Computed values

Calculations on Ba2Ni2VF12 [P-1] with DFT (r2SCAN) yield a maximum atom-resolved spin moment of 1.750 μB.

Calculations on AgFeF4 [Cmmm] with PBE+rVV10L+U yield a maximum atom-resolved spin moment of 4.436 μB.

Calculations on NiZrF6 [Fm-3m] with MS2 yield a maximum atom-resolved spin moment of 1.788 μB.

Calculations on CdHgV2O7 [Ima2] with DFT (r2SCAN) yield a maximum atom-resolved spin moment of 0.000 μB.

Calculations on Cs2Fe4Zn2O7 [P4_2/mnm] with DFT (r2SCAN) yield a maximum atom-resolved spin moment of 3.540 μB.

With DFT (r2SCAN), we obtain for Na2MnNiF6 [R-3] a maximum atom-resolved spin moment of 4.580 μB.

With PBE+U, we obtain for Sr5Mn2InO10 [I4/mmm] a maximum atom-resolved spin moment of 3.530 μB.

Calculations on a 2D form of PtTaVS6 with hybrid DFT (HSE06) yield a maximum atom-resolved spin moment of 1.801 μB.

Experiment gives CrSBr (orthorhombic FeOCl-type, Pmmn) an ordered moment of 3.09 μB (for Cr, 1.8 K, neutron powder diffraction). Calculations on CrSBr [Pmmn] (spins alternating (010) planes) with rev-vdW-DF2 yield a maximum atom-resolved spin moment of 2.777 μB and a ΔE vs. ferromagnetic start of 54.85 meV per Cr atom.

When unstrained MnNi3 (Pm-3m) is measured, the ordered moment is 3.15 μB (for Mn, atomically ordered alloy, approximate value). Calculations on MnNi3 [P4/mmm] (+0.8% uniaxial strain along [001]) with DFT (PBE) yield a maximum atom-resolved spin moment of 2.918 μB, a strain energy Es of 0.308 meV per atom and a uniaxial stress (+ tensile, − compressive) of 1.134 GPa.

With DFT (r2SCAN), we obtain for AgVF4 [C2/c] a maximum atom-resolved spin moment of 1.870 μB.

Experiment gives BaMnSb2 (I4/mmm) an ordered moment of 3.95 μB (for Mn, at 4 K, by neutron diffraction, on a single crystal). Calculations on BaMnSb2 [I4/mmm] (+3% biaxial strain in the (001) plane, other dimensions held) with DFT (PBEsol) yield a maximum atom-resolved spin moment of 3.719 μB, a strain energy Es of 16.28 meV per atom and a half-trace of the in-plane stress tensor (compression negative) of 2.866 GPa.

Calculations on Gd2Re2O7Br2 [C2/m] with PBE+U yield a maximum atom-resolved spin moment of 6.850 μB.

Calculations on LiLuCrO4 [P4/nmm] with DFT (r2SCAN) yield a maximum atom-resolved spin moment of 2.060 μB.

With DFT (r2SCAN), we obtain for In3MnNi2O9 [Cmcm] a maximum atom-resolved spin moment of 2.330 μB.

With PBE+U, we obtain for Y3Fe5GeO14 [P3] a maximum atom-resolved spin moment of 4.250 μB.